First-principles data

| Compound | Symmetry | Case | Theory | Remark | Result | experiment |
|---|---|---|---|---|---|---|
| intermetallic PdAg2 | - | (001) film, thickness ≈ 9 Å, indexed as {110} in the underlying cubic cell, Cu substituted for the outermost Ag | LDA | - | calculated band gap 0.00 eV | - |
| zirconium titanate | C2/m, no. 12 | - | SevenNet-0 (machine-learned potential) | - | volume 13.8 Å³ per atom | - |
| hafnium nickel silicide HfNi2Si2 | I4/mmm, no. 139 | (100) surface plane, d_slab = 3.7 Å | PBE | doubtful: it includes the strain energy of another functional's geometry | surface formation energy 2.04 J m-2 | - |
| wurtzite GaP | P63mc | (11-20) surface, 5.8 Å film | PBE | - | EA 4.52 eV | GaP (F-43m): electron affinity = 3.75 eV |
| Al3As2Sb | P3m1, no. 156 | neutral aluminum self-interstitial (Al_i), vs. pure elements, 48 atoms/cell | LDA | doubtful: it includes the strain energy of another functional's geometry | defect formation enthalpy ΔH_f 2.10 eV | - |
| NbSiC2 | P63mc, no. 186 | (10-10) surface plane, d_slab = 13.7 Å | MACE-MPA-0 (machine-learned potential) | - | surface formation energy 1.48 J m-2 | - |
| Al | - | (0001) film, about 12 Å thick | revPBE | - | work function 3.99 eV | - |
| barium yttrium scandium selenide Ba2YScSe5 | Cmc21, no. 36 | - | PET-MAD-S 1.6 (machine-learned potential) | - | bulk modulus K 41 GPa | - |
| cadmium mercury sulfide Cd4HgS5 | R3m, no. 160 | (11-20) surface plane, d_slab = 4.1 Å | r2SCAN | - | EA 3.87 eV | - |
| intermetallic SrPb | Cmcm, no. 63 | (010) surface plane, d_slab = 18.3 Å | PBEsol | - | calculated band gap 0.00 eV | - |
| iron platinum | - | (110) film, ~8 Å thick | PBE | - | total magnetic moment per atom 1.69 μ_B/atom | - |
| Li3NbS4 | P-43m | As substituting for S, 1 in 16 | r2SCAN | - | a-axis lattice constant 6.066 Å; doped-site bond distance d_avg, averaged over the 4 nearest neighbours 2.695 Å | - |
| tetragonal perovskite strontium hafnium oxide | - | (100) surface plane, d_slab = 11.4 Å | PBE | - | calculated direct band gap 4.002 eV | SrHfO3 (Pnma): band gap = 6.1 eV (film, spectroscopic ellipsometry) |
| tantalum niobium carbide Ta2NbC3 | C2/m, no. 12 | - | r2SCAN+rVV10 | - | calculated band gap 0.00 eV | - |
| Zr2Ti2CN3 | R3m, no. 160 | neutral nitrogen vacancy defect (VN) (next to 6 Ti), vs. pure elements, 32 atoms/cell | MACE-MPA-0 (machine-learned potential) | - | defect formation enthalpy ΔH_f 2.72 eV | - |
| molybdenum boride Mo3B2 | P4/mbm, no. 127 | neutral molybdenum vacancy defect (VMo) (12-fold site), 30-atom simulation cell | PBEsol | - | electronic DOS in a window of about ±0.4 eV centered on the Fermi energy 0.516 states/eV per atom | - |
| tungsten manganese cobalt phosphide WMnCo2P2 | Pmn21, no. 31 | (100) surface plane, d_slab = 5.3 Å | PBEsol | - | electronic DOS in a window of about ±0.2 eV centered on the Fermi energy 0.994 states/eV per atom; spin polarization around the Fermi energy 5.91 %; max. atomic spin moment m_s 2.916 Bohr magnetons | - |
| Cs3P2Cl9 | P-3m1 | neutral P vacancy, 28-atom cell | HSE06 | - | calculated largest E_g near the Fermi energy 2.408 eV; calculated E_gap (HOMO-LUMO) 0.000 eV; max. atomic spin moment m_s 0.316 Bohr magnetons | - |
| tetragonal YOF | P4/nmm | (100) surface, 3.8 Å film | LDA | - | calculated band gap 4.17 eV | bulk YOF (R-3m): band gap = 7.2 eV (powder) |
| YSc5In2N8 | R3m | - | HSEsol | - | calculated largest E_g near the Fermi energy 1.631 eV; calculated E_gap (HOMO-LUMO) 1.631 eV | - |
| indium scandium aluminum oxide In2ScAlO6 | Cm, no. 8 | - | PW91 | doubtful | hole effective mass (harmonic mean over directions) 3.123 mₑ | - |
| indium aluminum gallium oxide In4Al3GaO12 | R3, no. 146 | - | MACE-MPA-0 (machine-learned potential) | - | bulk modulus K 168 GPa | - |
| rock-salt hafnium(IV) carbide | - | (001) surface plane, d_slab = 13.9 Å | WC+SOC | - | calculated band gap 0.00 eV | - |
| LiZn | Pm-3m | (110) surface, 8.6 Å film | PBE+D3 | - | work function 3.25 eV | - |
| YScInN3 | - | (010) film, about 7 Å thick (on the ordered crystal's own axes), with Al for the outermost Y | PBE | - | calculated direct band gap 0.971 eV | - |
| silver tetrafluoroaurate | I4/mcm, no. 140 | neutral silver vacancy defect (VAg), 24-atom simulation cell | r2SCAN | doubtful: the moment doesn't fit the electron count, so bands are partly filled on this k-mesh | net magnetic moment of the simulation cell (spin only) 0.731 Bohr magnetons; max. atomic spin moment m_s 0.250 Bohr magnetons | - |
| potassium cadmium antimonide KCdSb | P4/nmm, no. 129 | gallium-for-cadmium substitution (GaCd), 1 of 8 replaced | PBEsol | - | substitutional energy 0.21 eV | - |
| TiVS2 | - | (010) film, about 12 Å thick (on the ordered crystal's own axes) | PBE | - | work function 2.78 eV | - |
| GaAlN2 | P3m1 | - | GLLB-SC | - | calculated direct band gap 4.551 eV | - |
| MoSeTe | P-3m1, no. 164 | sheet, 2 layers thick | HSE06@PBE | - | calculated band gap 1.49 eV | - |
| magnesium germanium nitride | P3m1, no. 156 | (11-20) surface plane, d_slab = 11.2 Å | HSE06 | - | EA 3.68 eV | - |
| Si2GeC | P-4m2, no. 115 | - | PBEsol | doubtful: the cell and its end members may not have kept one structure | enthalpy of mixing ΔH_mix from the F-43m end members SiGe and SiC 436.7 meV per atom | - |